[DFT-r2SCAN] Rb3Bi2Cl6F3 [P-3m1]: r²SCAN energy gap without spin-orbit interaction = 3.55 eV
[DFT-r2SCAN] Cs₆H₃Br₂Cl [C2/m]: r²SCAN energy gap without spin-orbit interaction = 3.47 eV
[DFT-r2SCAN] C20H24N2O14Rb2 [P-1]: r²SCAN energy gap without spin-orbit interaction = 1.98 eV
[DFT-r2SCAN] La4As2O3S6 [Iba2]: r²SCAN energy gap without spin-orbit interaction = 2.15 eV
[DFT-r2SCAN] Tl₃YSc₂Te₆ [C2/m]: r²SCAN energy gap without spin-orbit interaction = 0.39 eV
[DFT-r2SCAN] ZnBr2 [I41/acd]: r²SCAN energy gap without spin-orbit interaction = 3.79 eV
[DFT-r2SCAN] Na₂CuAs [Cmcm]: r²SCAN energy gap without spin-orbit interaction = 0.86 eV
[DFT-r2SCAN] Sn₃(PO₄)F₃ [R3]: r²SCAN energy gap without spin-orbit interaction = 4.28 eV [measured: optical gap 4.31 eV (at room temperature, by diffuse reflectance, on a powder)]
[DFT-r2SCAN] Y3BiO7 [P-1]: r²SCAN energy gap without spin-orbit interaction = 2.09 eV
[DFT-r2SCAN] TlTiVO₆ [P4₂nm]: r²SCAN energy gap without spin-orbit interaction = 0.90 eV
[DFT-r2SCAN] Sr₂Te₃O₈ [C2/c]: r²SCAN energy gap without spin-orbit interaction = 4.18 eV
[DFT-r2SCAN] C14H36Cd2Cl8N6 [P-1]: r²SCAN energy gap without spin-orbit interaction = 4.05 eV
[DFT-r2SCAN] C₁₂H₁₅ClO₃ [P1̄]: r²SCAN energy gap without spin-orbit interaction = 3.23 eV
[DFT-r2SCAN] Bi2SbS4I [C2/m]: r²SCAN energy gap without spin-orbit interaction = 0.50 eV
[DFT-r2SCAN] C₃H₆ClN₃ [P2₁/c]: r²SCAN energy gap without spin-orbit interaction = 4.81 eV
[DFT-r2SCAN] CsTa2(P3O10)(PO4)2 [P-1]: r²SCAN energy gap without spin-orbit interaction = 3.51 eV
[DFT-r2SCAN] Fr₂SeBr₄Cl₂ [I4/mmm]: r²SCAN energy gap without spin-orbit interaction = 2.07 eV
[DFT-r2SCAN] C₁₅H₁₆F₃NO₄ [P1̄]: r²SCAN energy gap without spin-orbit interaction = 2.73 eV
[DFT-r2SCAN] RbK₂ZnH₅ [I4/mcm]: r²SCAN energy gap without spin-orbit interaction = 3.88 eV
[DFT-r2SCAN] CsLuGeSe3 [P21/m]: r²SCAN energy gap without spin-orbit interaction = 1.23 eV
[DFT-r2SCAN] Cs₂Zn₃O₄ [Ibam]: r²SCAN energy gap without spin-orbit interaction = 2.67 eV
[DFT-r2SCAN] LiAlCl4 [P21/c]: r²SCAN energy gap without spin-orbit interaction = 6.40 eV
[DFT-r2SCAN] Zn(HSeO₃)₂ [P2₁/c]: r²SCAN energy gap without spin-orbit interaction = 4.69 eV
[DFT-r2SCAN] Tl₄ScCl₇ [C2/m]: r²SCAN energy gap without spin-orbit interaction = 2.84 eV